NaRb3H4 in Fmm2 by PET-MAD-S 1.6 (machine-learned potential) → highest zone-centre vibration of the computed cell 779.5 cm⁻¹, energy relative to the Pmmm order -9.169 meV/atom
TiSn3S4Se4 in Cm, -3% uniaxial strain along [100] by SCAN → calculated smallest direct gap 0.318 eV
Ti4CoNiCu2 in P4mm by r2SCAN meta-GGA → net magnetic moment 0.17 μB per atom
zinc-blende ZnSe by DFT (PBE) → calculated smallest direct gap 1.150 eV [measured: band gap = 2.7 eV (zincblende, 298 K)]
gallium vanadate in Cmmm by CHGNet 0.3.0 (machine-learned potential) → elastic Debye temperature 549.1 K
Ba2Al4AsP3 in P21, -1.5% uniaxial strain along [100] by HSE06 hybrid DFT → calculated smallest direct gap 1.651 eV
Hf₂TiS₆ in C2/m, +2% (001) biaxial strain by PBE+D3(BJ) → volume 21.0 Å³ per atom
GeVCSn in Pmm2 by DFT (PBE) → density of states within about 0.2 eV of the Fermi level 0.639 states/eV per atom, mean Fermi velocity 3.672 10⁵ m/s
Sc₃TiN₄ in Pm3̄m by r2SCAN meta-GGA (remark: without LO-TO splitting) → highest zone-center phonon frequency 578 cm⁻¹
ordered W₀.₅Mo₀.₅S₂, isolated sheet by rSCAN → calculated band gap 1.93 eV
Ag₆STeI₂ in C2, -2.25% [001] uniaxial strain by DFT (PBE) → volume 26.8 Å³ per atom
Cd₃B₂Sn₃C₂ in P6̄m2 by DFT (PBE) (remark: doubtful) → density of states within about 0.2 eV of the Fermi level 0.242 states/eV per atom
NaCl-type thulium nitride by PET-OMat-S (machine-learned potential) → longitudinal speed of sound in a polycrystal 5.674 km/s, transverse speed of sound in a polycrystal 3.531 km/s, elastic Debye temperature 481.5 K
FeCo₂B in Pnma by DFT (PBE) → density of states within about 0.4 eV of the Fermi level 0.919 states/eV per atom, spin polarisation near the Fermi level -51.77 %, largest spin moment on one atom 2.326 μB
ordered In₀.₅Ga₀.₅P₀.₅As₀.₅ in P3m1, +1.2% (0001) biaxial strain by DFT-LDA (remark: without LO-TO splitting) → highest zone-center phonon frequency 324 cm⁻¹
SnSi₂Ge₃ in Cc by DFT (PBE) → energy relative to the Imm2 order -2.761 meV/atom
fcc ruthenium by r2SCAN meta-GGA → density of states within about 0.2 eV of the Fermi level 1.044 states/eV per atom, mean Fermi velocity 7.057 10⁵ m/s
barium iron niobate in P4/mmm by CHGNet 0.3.0 (machine-learned potential) (remark: not the ground state) → elastic constant C44 57.84 GPa, Poisson's ratio (Hill average) 0.293, longitudinal speed of sound in a polycrystal 5.880 km/s, transverse speed of sound in a polycrystal 3.183 km/s, elastic Debye temperature 438.6 K
Pb₅Ge₂Si₅ in P3m1, at p = 8 GPa by DFT-LDA → volume 23.1 Å³ per atom
manganese silicon nitride in Pna2₁, -0.5% (010) biaxial strain by r2SCAN meta-GGA → hole mass (harmonic mean over directions) 1.322 m_e, largest spin moment on one atom 4.261 μB, energy relative to the unstrained cell 0.609 meV/atom, mean in-plane stress, positive in tension -1.609 GPa
In3NPAs in P3m1 by DFT (PBEsol) → density of states within about 0.2 eV of the Fermi level 0.119 states/eV per atom
ordered W₀.₅Mo₀.₅N in P3̄m1 by DFT (PBEsol) → density of states within about 0.2 eV of the Fermi level 0.433 states/eV per atom, mean Fermi velocity 7.434 10⁵ m/s
CuInSnO4 in Pmc21 by PBE+U (remark: doubtful) → density of states within about 0.4 eV of the Fermi level 0.073 states/eV per atom
SnGeSiO₆ in P2 by HSE06 hybrid DFT → calculated smallest direct gap 4.829 eV
Mn₅O₈ in C2/m by DFT (PBEsol) → lattice constant a 9.581 Å, lattice constant b 5.661 Å, lattice constant c 4.859 Å, density 5.141 g/cm³, mean distance to the nearest neighbour 1.886 Å, β of the conventional cell 99.25 ° [measured: a = 10.325 Å (9 K, neutron powder diffraction, on the paper's own axes), density = 4.85 g/cm³ (monoclinic, 293 K)]
Cd4S3Se in R3m by DFT (PBE) → hole mass (harmonic mean over directions) 0.314 m_e
ordered Sc₀.₇₅In₀.₂₅N in Cmmm, -1.2% (001) biaxial strain by DFT (PBEsol) → longest distance from N to its first shell of neighbours 2.301 Å, strain normal to the (001) plane 0.628 %
As₂SeS₂, isolated sheet, isotropic in-plane strain of +2% by RPBE → hole mass (harmonic mean over directions) 1.055 m_e
hafnium nitride in P6₃/mmc by DFT (PBEsol) → lowest optical phonon at the zone centre (negative if imaginary) 131.2 cm⁻¹
Ga2Ge2Se2S3 in P3m1 by rev-vdW-DF2 → formation energy -0.43 eV per atom
SiGeP₂O in P2₁ by r2SCAN meta-GGA → calculated smallest direct gap 1.727 eV
TiNbCu2 in Pmm2, at 8 GPa by DFT (PBE) → volume 14.1 Å³ per atom